Task: estimate the r2SCAN+U result for SrCaFe4O7 (space group Cc).
Answer: enthalpy of formation -2.1 eV atom⁻¹

Task: estimate the r2SCAN result for C15 Ru2Th.
Answer: enthalpy of formation -0.3 eV atom⁻¹
Measurements on Ru2Th (Fd-3m) find a formation enthalpy of -86.69 kJ/mol (high-temperature direct synthesis calorimetry).

Q: What does r2SCAN+rVV10 give for monoclinic VTe2 (space group C2/m)?
A: The enthalpy of formation is -0.5 eV atom⁻¹.

Q: What does r2SCAN give for delafossite copper indium oxide (space group R-3m, rhombohedral)?
A: The enthalpy of formation is -1.3 eV atom⁻¹.